DFT results

Compound  Space group  System  Functional  Remark  ΔHf [eV per atom]  experiment
enargite-type copper(I) tetrathiophosphate  -  -  PBE+D3  doubtful: it includes the strain energy of another functional's geometry  -0.36  -
ordered Mo0.5W0.5N  Pmm2, no. 25  -  PET-OMat-S (machine-learned potential)  -  -0.31  -
magnesium metaniobate  P21/c, no. 14  -  SevenNet-0+D3(BJ) (machine-learned potential)  -  -2.66  MgNb2O6 (Pbcn): formation enthalpy -2576 kJ/mol (powder, DSC heat of reaction of MgO with Nb2O5)
SnTe  R-3m  -  PBE+D3(BJ)  -  -0.25  SnTe (Fm-3m): formation enthalpy -59.4 kJ/mol
ordered Hf0.5Zr0.5S2  -  free-standing 2D crystal  MACE-MPA-0 (machine-learned potential)  -  -1.55  -
LiPd2Sn  Fm-3m, no. 225  -  rev-vdW-DF2  -  -0.65  -
ordered HfS0.5Se1.5  P3m1, no. 156  -  PBE+D3(BJ)  -  -1.43  -
GaSbTe3  -  free-standing 2D crystal  DFT (PBE)  -  -0.12  -
CrFeCoCu  F-43m  -  r2SCAN meta-GGA  doubtful: it includes the strain energy of another functional's geometry  0.27  -
AgCu2Pt  R-3m, no. 166  -  DFT (PBE)  doubtful: it includes the strain energy of another functional's geometry  0.00  -
NiPd  P-6m2  -  DFT (PBEsol)  -  0.10  -
SSeV  P-6m2, no. 187  -  DFT-LDA  doubtful: it includes the strain energy of another functional's geometry  -0.88  -
SnTeClI  Cm  -  PBE+D3(BJ)  -  -0.47  -
MnS3Sr  P63mc, no. 186  -  r2SCAN meta-GGA  doubtful: it includes the strain energy of another functional's geometry  -1.35  -
P2RuTa  Pmm2, no. 25  -  r2SCAN+rVV10  -  -0.66  -
Re3V  Cmmm, no. 65  -  PET-OMat-S (machine-learned potential)  -  0.03  -
CoFe  Cmmm  -  DFT (PBE)  -  -0.01  -
InN2Y  P4/mmm, no. 123  -  DFT (PBE)  doubtful: it includes the strain energy of another functional's geometry  -0.66  -
CoNiPt2Si2  R-3m, no. 166  -  DFT-LDA  -  -0.24  -
InN6Sc2Y3  P3m1, no. 156  -  PET-OMat-S+D3(BJ) (machine-learned potential)  -  -1.62  -
CNZr3  R3c, no. 161  -  DFT-LDA  -  -1.27  -
tin(IV) oxide  R32, no. 155  -  SevenNet-0+D3(BJ) (machine-learned potential)  -  -1.29  SnO2 (tetragonal, P42/mnm): formation enthalpy -580.7 kJ/mol (298 K)
Pb3S2SeSn3Te3  Cm, no. 8  -  PET-OMat-S (machine-learned potential)  doubtful: it includes the strain energy of another functional's geometry  -0.41  -
Sc2GaAlO6  Cm  -  SevenNet-l3i5 (machine-learned potential)  -  -2.86  -